When the (11-20) surface of RbLiSnCl6 [P312] (6.5 Å film) is calculated with HSE06, the calculated smallest direct gap is 4.416 eV. When the (110) surface plane of cubic barium gold antimonide (Ba$_2$AuSb) [Fm$\bar{3}$m] (11.5-Å-thick slab) is calculated with HSE06, the calculated smallest direct gap is 0.909 eV. We ran HSE06 on the (11$\bar{2}$0) surface plane of hexagonal lithium barium silver phosphide (LiBa$_2$AgP$_2$) [P$\bar{6}$m2] (8.9-Å-thick slab) and found that its calculated smallest direct gap is 1.286 eV. We ran N12-SX on the (001) monoclinic ordered Ge$_{0.4}$Si$_{0.6}$ surface [C2/c] (9.3 Å thick hydrogen-passivated film) and found that its calculated smallest direct gap is 2.639 eV. We ran PBEsol on the (010) orthorhombic Cd1 Mg2 S2 Se1 surface [Cmc2$_1$] (7.1-Å-thick slab) and found that its calculated smallest direct gap is 2.488 eV. We ran r2SCAN on a 2D slab of trigonal tin platinum selenide (SnPt$_2$Se$_6$) [P$\bar{3}$1m] (2L) and found that its calculated smallest direct gap is 1.461 eV. We ran AM05 on scheelite-type NaReO$_4$ and found that its calculated smallest direct gap is 3.671 eV. We ran PBEsol on the (311) cubic K-Pt compound K$_2$Pt surface [Fm$\bar{3}$m] (11.3-Å-thick slab) and found that its calculated smallest direct gap is 0.717 eV. Measurements on bulk Cl1 Cu1 Se2 (P21/c) find a band gap of 1.45 eV. When a 2D slab of monoclinic Cl1 Cu1 Se2 [P2$_1$/c] (3L) is calculated with r²SCAN+D3(BJ), the calculated smallest direct gap is 0.913 eV. Measurements on bulk CdBr2 (R-3m) find a band gap of 4.47 eV. We ran evGW0@PBEsol on a 2D slab of 4H-CdBr$_2$ (1 monolayer) and found that its calculated smallest direct gap is 5.991 eV. We ran HSE06+D3(BJ) on the (010) surface of LaCO [C2/m] (5.9 Å film) and found that its calculated smallest direct gap is 4.201 eV. When the (100) surface plane of tetragonal ruthenium niobium oxide (RuNbO$_4$) [P$\bar{4}$2$_1$m] (9.6-Å-thick slab) is calculated with HSE06 (remark: doubtful), the calculated smallest direct gap is 0.894 eV. When the (100) surface plane of tetragonal rubidium copper gold chloride (Rb$_2$CuAuCl$_6$) [I4/mmm] (10.5-Å-thick slab) is calculated with r²SCAN+D3(BJ), the calculated smallest direct gap is 0.474 eV. We ran vdW-DF3-opt2 on MgCd4Se5 [Cm] and found that its calculated smallest direct gap is 0.713 eV. We ran HSEsol on the (100) surface plane of tetragonal scandium hafnium tantalum oxide (ScHfTaO$_6$) [P4$_2$nm] (7.2-Å-thick slab) and found that its calculated smallest direct gap is 5.116 eV. We ran r2SCAN on the (100) surface plane of orthorhombic calcium oxide (CaO$_2$) [Pna2$_1$] (10.5-Å-thick slab) and found that its calculated smallest direct gap is 3.229 eV. We ran r2SCAN on orthorhombic ordered Na$_{0.8}$Li$_{0.2}$I [Immm] and found that its calculated smallest direct gap is 4.504 eV. We ran r²SCAN+rVV10 on rhombohedral At2 Pb1 [R$\bar{3}$m] and found that its calculated smallest direct gap is 1.858 eV. When a (110)-oriented film of I1 O2 Pb1 Sb1 (~11 Å thick, indexed on the ordered crystal's axes) is calculated with r2SCAN, the calculated smallest direct gap is 2.750 eV. Measurements on LaNbO4 (C2/c) find an optical gap of 4.35 eV (from a fit that allows for excitons, at an unstated temperature, by diffuse reflectance, on a powder). We ran PBEsol on the (010) surface plane of monoclinic lanthanum niobium oxide (LaNbO$_4$) [P2/c] (17.0-Å-thick slab) and found that its calculated smallest direct gap is 3.403 eV. When a 2D slab of trigonal niobium cobalt telluride (NbCoTe$_2$) [P3m1] (1 monolayer) is calculated with rVV10, the calculated smallest direct gap is 0.349 eV. When the (110) cubic As1 Cs2 F6 Rb1 surface [Fm$\bar{3}$m] (10.0-Å-thick slab) is calculated with HISS+SOC, the calculated smallest direct gap is 5.229 eV. We ran vdW-DF on the (110) tetragonal ordered Sr$_{0.8}$Ca$_{0.2}$O surface [I4/m] (16.9-Å-thick slab) and found that its calculated smallest direct gap is 2.652 eV. We ran HSE06 on the (100) surface of CaHOF [Pmn21] (10.6 Å film) and found that its calculated smallest direct gap is 5.788 eV.